Computed values

[DFT-r2SCAN] Sn2GeS5Se (P3m1): hole eff. mass (directional harmonic avg.) = 0.502 m_0
[DFT-r2SCAN] iridium dioxide (IrO2) (P42/mnm), +3% uniaxial strain along [001], other dimensions held: e-ph resistivity at 300 K (I ∥ ab) = 8.211 μΩ-cm, phonon resistivity ρph parallel to c at T = 300 K = 13.00 μΩ-cm, λe-ph = 0.166, electronic MFP λe (T = 300 K) = 14.43 nm [experiment: unstrained IrO2 (rutile, P42/mnm): resistivity 28 μΩ cm (single crystal, in the basal plane, 300 K, resistivity), resistivity 49 μΩ cm (single crystal, along c, 300 K, resistivity)]
[DFT-r2SCAN] Al4AsSb3 (I-42m) (remark: without LO-TO splitting): highest phonon wavenumber at q = 0 (without LO–TO splitting) = 354 1/cm
[r2SCAN+SOC] La4Ni2Zn2BC (I4/mmm): DOS near EF (about ±0.4 eV) = 0.712 states/eV per atom
[MACE-MPA-0 (machine-learned potential)] ScPdAgZn (F-43m): bulk modulus B0 = 91 GPa
[DFT-HSE06] NaGaTe2 (I4/mcm): frequency of the lowest Γ-point optical mode (negative values denote imaginary frequencies) = 52.78 1/cm
[r2SCAN+D3(BJ)] TiPtS3Se (P3m1): net magnetic moment μ = 0.05 μ_B/atom
[DFT-r2SCAN] BeCu2GeSeS3 (Cm): atomic volume = 17.9 Å³/atom
[DFT-PBEsol] NbVW (P-3m1), +5.4% shear strain between [0001] and [1-100]: frequency of the lowest Γ-point optical mode (negative values denote imaginary frequencies) = 130.1 1/cm
[r2SCAN+D3(BJ)] 2H-tantalum(IV) sulfide (remark: without LO-TO splitting): highest phonon wavenumber at q = 0 (without LO–TO splitting) = 407 1/cm [experiment: highest zone-centre phonon 404 cm⁻¹ (2H, single crystal, 300 K, Raman spectroscopy)]
[DFT-PBEsol] Tl2MoCl6 (Fm-3m): DOS near EF (about ±0.2 eV) = 0.572 states/eV per atom, spin polarization near EF = 100 %, maximum local spin moment = 1.595 μ_B
[PET-OMat-S (machine-learned potential)] Mg2SSe (I-42d): κl,avg (300 K) = 11.26 W/(m K), phonon thermal conductivity κph in the plane normal to c at 300 K = 11.37 W/(m K), lattice thermal conductivity in the c direction at 300 K = 11.04 W/(m K), isotopically pure lattice thermal conductivity κ_pure at 300 K, averaged over x, y and z = 11.73 W/(m K)
[DFT-PBEsol] SnSiO4 (P2221): heat of formation = -2.06 eV per atom
[DFT-PBEsol] K2ZrBr5I (I4mm): mean electronic dielectric constant ε∞ = 3.784, isotropically averaged refractive index n(λ → ∞) = 1.945, extraordinary minus ordinary refractive index = 0.033
[DFT-HSE06] Ca2BeN2 (I4/mmm): calculated minimum direct energy gap = 2.099 eV
[r2SCAN+D3(BJ)] HfTiS6 (Pm): heat of formation = -1.36 eV per atom
[MACE-MPA-0 (machine-learned potential)] NaAuSnSe2 (P2/c): atomic volume = 28.3 Å³/atom
[DFT-PBEsol] LaLuS2 (P4/mmm): resistivity ρ at 300 K = 23.8 μΩ-cm
[DFT-r2SCAN] MgCd2Hg2Se5 (I-4m2): atomic volume = 28.6 Å³/atom
[DFT-r2SCAN] TaRu2 (P-6m2): heat of formation = 0.05 eV per atom
[DFT-r2SCAN] B5N2As3 (Imm2) (remark: doubtful: the gap is so narrow that the bands may be inverted): average electron effective mass = 0.36 m_0
[PBEsol+D3(BJ)] Cu2InGaS4 (I-42m): heat of formation = -0.62 eV per atom
[PET-OMat-S+D3(BJ) (machine-learned potential)] Mg2CdHg4Te7 (R3m): shear modulus (VRH average) = 12.10 GPa, VRH Young's modulus = 32.88 GPa, single-crystal elastic constant C11 = 60.29 GPa, single-crystal elastic constant C12 = 31.36 GPa, single-crystal elastic constant C13 = 26.31 GPa, single-crystal elastic constant C33 = 60.43 GPa
[DFT-r2SCAN] Mn2OSe (Fdd2): net magnetic moment μ = 0.00 μ_B/atom